At the PET-OMAD-S (machine-learned potential) level, TaWCSi (R3m) (remark: doubtful: it relaxed to a cell whose proportions differ from the given one's by over 8%) shows a lowest optical phonon at the zone centre (negative if imaginary) of 101.9 cm⁻¹.

At the PBE level, a sheet of GeSe shows an electron affinity of 3.39 eV.

Measurements on Mo (Im-3m) find a volume of 15.57 Å³/atom (diffraction). At the AM05 level, molybdenum shows a volume of 15.3 Å³ per atom.

At the r²SCAN level, LaErPAs (R3m) (remark: doubtful) shows a density of states within about 0.2 eV of the Fermi level of 1.263 states/eV per atom and a spin polarisation near the Fermi level of -90.10 %.

According to PET-OMat-S (machine-learned potential), A-lanthanum oxide (+2% isotropic strain within the (0001) plane) has an energy relative to the unstrained cell of 8.275 meV/atom and a mean in-plane stress, positive in tension of 3.906 GPa.

When ScAlO3 (perovskite, Pnma) is measured, the density is 4.28 g/cm³. At the PBEsol level, scandium aluminate (R3c) shows a lattice constant a of 5.064 Å, a lattice constant c of 13.15 Å, a density of 4.091 g/cm³ and a mean distance to the nearest neighbour of 1.912 Å.

According to r²SCAN, TiMo₇ (C2/m) (uniaxial strain ∥ [001]: -1%) (remark: doubtful) has an energy relative to the unstrained cell of 1.176 meV/atom.

At the HSE06 level, GeSiS4 (I-4) shows a theoretical smallest direct gap of 3.650 eV.

According to r²SCAN, CoZnTe₂ (P4̄m2) (-1.5% isotropic strain within the (001) plane) has a largest spin moment on one atom of 2.053 μB.

At the r2SCAN+rVV10 level, RuGe₂ (Fm3̄m) (remark: doubtful: it includes the strain energy of another functional's geometry) shows a formation energy of 0.03 eV per atom.

In the lab, unstrained PbSb2O6 (P-31m) shows a refractive index of 1.92 (at 589 nm, along c, immersion in Cargille liquids). According to r²SCAN, rosiaite (lead metaantimonate) (+1.6% isotropic strain within the (101̄0) plane) has a lowest optical phonon at the zone centre (negative if imaginary) of 60.81 cm⁻¹, a mean electronic relative permittivity of 4.057 and a long-wavelength refractive index (mean over directions) of 2.014.

According to PBE+D3(BJ), Al₃InP₄ (P4̄3m) has a volume of 21.7 Å³ per atom.

At the r²SCAN level, Ni₂AuIn₃ (Cccm) (pressurized to 7.5 GPa) shows a density of states within about 0.4 eV of the Fermi level of 0.398 states/eV per atom.

According to PBE, rhombohedral FeF3 (R-3c) (+3.38% shear strain between [11-20] and [1-100]) has a net magnetic moment of 0.00 μB per atom.

At the PBEsol level, Co₂Ni₃Si₁₀ (R3̄m) (+1.6% isotropic strain within the (0001) plane) shows a strain normal to the (0001) plane of -1.032 %.

According to LDA, PbSnS2 (P4mm) (remark: doubtful: the cell is unstable against strain in DFT) has an elastic constant C11 of 39.03 GPa, an elastic constant C12 of 93.43 GPa, an elastic constant C13 of 28.48 GPa, an elastic constant C33 of 43.36 GPa and an elastic constant C44 of 7.04 GPa.

According to HSE06@PBE, lithium metathiogermanate (Cc) (under +1.12% shear between [001] and [010]) has a theoretical smallest direct gap of 3.420 eV.

At the PBE+U level, Na₄HgVO₅ (Cmcm) shows a volume of 14.4 Å³ per atom.

At the LDA level, HfW3C2 (P63/mmc) (-2% biaxial strain in the (0001) plane) shows a theoretical band gap of 0.00 eV.

At the PBEsol+D3(BJ) level, CsSrCl3 (Cmcm) (remark: doubtful: it relaxed to a cell whose proportions differ from the given one's by over 8%) shows a hole mass (harmonic mean over directions) of 1.481 m_e.

At the PBEsol level, LiSbS₂ (R3̄m) (uniaxial strain ∥ [112̄0]: -1%) shows an energy relative to the unstrained cell of 0.628 meV/atom and a uniaxial stress, positive in tension of -0.917 GPa.

At the PBEsol level, W₃Ge₂Si₄ (Cm) shows a density of states within about 0.2 eV of the Fermi level of 0.123 states/eV per atom.

According to r²SCAN, an ultrathin sheet of ScSbTe₃ (remark: doubtful: the k-points may have missed a band edge, or a crossing of bands) has a theoretical band gap of 1.19 eV.

At the LDA level, GaAlN₂ (P3m1) (-1.2% isotropic strain within the (0001) plane) shows a theoretical smallest direct gap of 2.736 eV.